According to HSE06, Ti2Pt2NiCuAl2 (P-4m2, #115) (-2% uniaxial strain parallel to [001]) has a mean density of states in a window of roughly ±0.2 eV centred on EF of 0.388 states/eV per atom, an energy relative to the unstrained structure of 0.836 meV per atom and an axial stress under uniaxial loading (tensile positive) of -0.614 GPa.
According to SG4, Sc2InF7 (Cmmm, #65) has a direction-averaged hole mass mh (harmonic mean) of 3.016 m_e.
When unstrained BAs (zinc blende, F-43m) is measured, the smallest direct gap is 4.12 eV (300 K, spectroscopic ellipsometry). At the HSE06 level, cubic boron monoarsenide (-1.5% uniaxial strain parallel to [001]) shows a computed minimum direct band gap of 3.929 eV, an energy relative to the unstrained structure of 2.561 meV per atom and an axial stress under uniaxial loading (tensile positive) of -4.004 GPa.
According to PET-OMAD-S (machine-learned potential), InGaAlN3 (P3m1, #156) has a formation energy of -0.61 eV atom⁻¹.
According to PBEsol, CrGaV2O8 (C2/m, #12) has a volume of 11.4 Å^3/atom.
According to HSE12s, VCuPd2 (I-4m2, #119) has a mean density of states in a window of roughly ±0.2 eV centred on EF of 0.332 states/eV per atom, an electron spin polarization in an energy window around EF of 21.73 % and a max. atomic spin moment ms of 2.390 μ_B.
According to r2SCAN+D3(BJ), RbK3Zn2Se4 (Cm, #8) has a direction-averaged hole mass mh (harmonic mean) of 1.716 m_e and an excess enthalpy over a mechanical mixture of Ibam K2ZnSe2 and Ibam Rb2ZnSe2 of 3.467 meV per atom.
According to PBEsol, Rb2VCl3F (Immm) (remark: not the ground state) has an arithmetic mean of the Voigt and Reuss shear moduli of 13.32 GPa, a polycrystalline Young's modulus (Hill) of 34.85 GPa, a max. atomic spin moment ms of 2.316 μ_B, a ν_VRH of 0.308, a longitudinal wave velocity of the polycrystalline aggregate of 3.756 km s⁻¹ and a polycrystalline transverse sound velocity of 1.980 km s⁻¹.
According to HSE06, Pb4SiGe5 (Cm, #8) (at the lattice parameters of Sn4SiGe5) has a mean density of states in a window of roughly ±0.2 eV centred on EF of 0.055 states/eV per atom.
At the PBEsol level, InGa4Sb5 (R3m, #160) (-1.2% biaxial strain parallel to (0001)) shows an energy relative to the unstrained structure of 2.950 meV per atom and an average in-plane stress (tensile positive) of -1.351 GPa.
When unstrained SiO2 (C2221) is measured, the volume is 15.08 Å³/atom (diffraction). According to Tersoff (force field), orthorhombic tridymite (silicon dioxide) (C2221, #20) (+0.5% biaxial strain parallel to (001)) has a volume of 15.8 Å^3/atom.
At the HSEsol level, TiNb4 (C2/m) (remark: without LO-TO splitting) shows a maximum zone-center phonon frequency (no LO-TO splitting) of 197 cm⁻¹.